HSE06 predicts that Na3ZrV2S6 in C2/m, #12 has a computed band gap of 1.3 eV. revTPSS gives half-Heusler YNiSb a computed band gap of 0.3 eV. G0W0@PBE predicts that ThOTe (thorium oxytelluride) in P4/nmm, #129 (on the r2SCAN structure) (remark: it relaxed far from the starting structure) has a computed band gap of 1.7 eV. Experimentally, it has an optical gap of 1.45 eV (at an unstated temperature, by optical absorption, on a single crystal). HSE06 predicts that HgCrF6 in P-1, #2 has a computed band gap of 2.9 eV. G0W0@HSE06 predicts that chalcopyrite copper indium sulfide in I-42d, #122 (on the r2SCAN structure) has a computed band gap of 1.5 eV. As measured, CuInS2 (I-42d) has a band gap of 1.5 eV (optical absorption and thermoreflectance). r2SCAN+rVV10 predicts that Rb2MnPu2Se6 in C2/m, #12 has a computed band gap of 0.3 eV. r2SCAN+rVV10 predicts that K3Y3NpS8 in R-3m, #166 has a computed band gap of 1.5 eV. HSE06 gives LiNiRhO4 in Imma, #74 a computed band gap of 0.8 eV.